Calculations on tetragonal ordered CaGa1.5Al2.5 (P-4m2, #115) with DFT (r2SCAN) yield an atomic volume of 20 Å^3/atom. With r2SCAN+rVV10, we obtain for Na2CeMgTe4 (P2/m) an atomic volume of 30 Å^3/atom. With r2SCAN+rVV10, we obtain for orthorhombic Zr2AtBr5 (Amm2, #38) an atomic volume of 33 Å^3/atom. With r2SCAN+U, we obtain for monoclinic Li4Ni2OF7 (Cm, #8) an atomic volume of 10 Å^3/atom. Calculations on monoclinic C18H16N2S3 (C2/c, #15) with r2SCAN+rVV10 yield an atomic volume of 10 Å^3/atom. With r2SCAN+U, we obtain for cubic Cs7Np3O6Cl12 (I-43d, #220) an atomic volume of 31 Å^3/atom. With DFT (r2SCAN), we obtain for CaCuZnGa2 (I-4m2) an atomic volume of 18 Å^3/atom. With r2SCAN+rVV10, we obtain for monoclinic SrLaAuS3 (P21/m, #11) an atomic volume of 25 Å^3/atom. With DFT (r2SCAN), we obtain for orthorhombic Sr2RhIrGa4 (Amm2, #38) an atomic volume of 21 Å^3/atom. Calculations on tetragonal Ba2RuN2 (I4/mmm, #139) with DFT (r2SCAN) yield an atomic volume of 23 Å^3/atom. Calculations on orthorhombic LaY5Au6 (Cmmm, #65) with DFT (r2SCAN) yield an atomic volume of 24 Å^3/atom. Calculations on orthorhombic LaY2Sb3 (Immm, #71) with r2SCAN+rVV10 yield an atomic volume of 31 Å^3/atom. Calculations on tetragonal rubidium hexafluorohafnate (P42/mnm, #136) with DFT (r2SCAN) yield an atomic volume of 22 Å^3/atom. Experiment gives Rb2HfF6 (P-3m1) a volume of 17.43 Å³/atom (diffraction). With DFT (r2SCAN), we obtain for orthorhombic Mg5MnAu6 (Immm, #71) an atomic volume of 17 Å^3/atom. With r2SCAN+rVV10, we obtain for Cs3La2AcS6 (C2/m) an atomic volume of 33 Å^3/atom. With DFT (r2SCAN), we obtain for Cu3In3Ta2S8 (C2) an atomic volume of 25 Å^3/atom. Calculations on tetragonal BaPdCu5P2 (P4/mmm, #123) with DFT (r2SCAN) yield an atomic volume of 17 Å^3/atom. With DFT (r2SCAN), we obtain for monoclinic Fe3CoPd4 (C2/m, #12) an atomic volume of 14 Å^3/atom. Calculations on tetragonal Zr4CrZn3 (P4/mmm, #123) with DFT (r2SCAN) yield an atomic volume of 18 Å^3/atom. With DFT (r2SCAN), we obtain for Ba2Au3Zn4Ge (P-4m2) an atomic volume of 22 Å^3/atom. With r2SCAN+rVV10, we obtain for trigonal CsRbNaBi (P-3m1, #164) an atomic volume of 44 Å^3/atom. With DFT (r2SCAN), we obtain for cubic La3Pd20Ge6 (Fm-3m, #225) an atomic volume of 17 Å^3/atom. With DFT (r2SCAN), we obtain for monoclinic NaLiTlF5 (C2/c, #15) an atomic volume of 14 Å^3/atom. With DFT (r2SCAN), we obtain for orthorhombic NaPtRhO4 (Imma, #74) an atomic volume of 12 Å^3/atom.